How well do first-principles methods describe Cu3Au-type HfIr3?

### Bulk modulus
| source | value | notes |
|---|---|---|
| lab | 297.9 GPa | sound velocity |
| lab | 279 GPa | powder, high-pressure X-ray diffraction |
| HSE06 | 308 GPa | calculated |
| PET-MAD-S 1.6 (machine-learned potential) | 250.7 GPa | calculated |
| LDA | 323.8 GPa | calculated |
| vdW-DF-cx | 306.2 GPa | calculated |
| revPBE | 268.1 GPa | calculated |
| optB88-vdW | 281.4 GPa | calculated |
| PET-OMat-S (machine-learned potential) | 270.8 GPa | calculated |
| PET-OMAD-S (machine-learned potential) | 273 GPa | calculated |
| PBEsol | 308.3 GPa | calculated |
| r2SCAN | 301 GPa | calculated |
| PBE | 279 GPa | calculated |
| r²SCAN+rVV10 | 310.1 GPa | calculated |
| MACE-MPA-0 (machine-learned potential) | 270.8 GPa | calculated |
| SevenNet-0 (machine-learned potential) | 276.9 GPa | calculated |

### Lattice constant a
| source | value | notes |
|---|---|---|
| lab | 3.933 Å | - |
| lab | 3.935 Å | diffraction |
| PBE | 3.964 Å | calculated |
| r2SCAN | 3.942 Å | calculated |
| PBEsol | 3.921 Å | calculated |

### Melting point
| source | value | notes |
|---|---|---|
| lab | 2470 °C, or 2743 K | L1_2 |
| r2SCAN | 2586 K | calculated |

### Volume
| source | value | notes |
|---|---|---|
| lab | 15.23 Å³/atom | diffraction |
| lab | 15.13 Å³/atom | diffraction |
| r2SCAN | 15.31 Å³/atom | calculated |
| PET-OMAD-S (machine-learned potential) | 15.08 Å³/atom | calculated |
| rSCAN | 15.32 Å³/atom | calculated |
| PET-OMat-S (machine-learned potential) | 15.59 Å³/atom | calculated |
| SCAN | 14.69 Å³/atom | calculated |
| SevenNet-0 (machine-learned potential) | 15.64 Å³/atom | calculated |
| TM | 15.11 Å³/atom | calculated |
| mBEEF | 14.69 Å³/atom | calculated |
| HSE06 | 15.18 Å³/atom | calculated |
| LDA | 14.82 Å³/atom | calculated |
| PBEsol | 15.07 Å³/atom | calculated |
| RPBE | 15.79 Å³/atom | calculated |
| revPBE | 15.78 Å³/atom | calculated |
| PBE | 15.58 Å³/atom | calculated |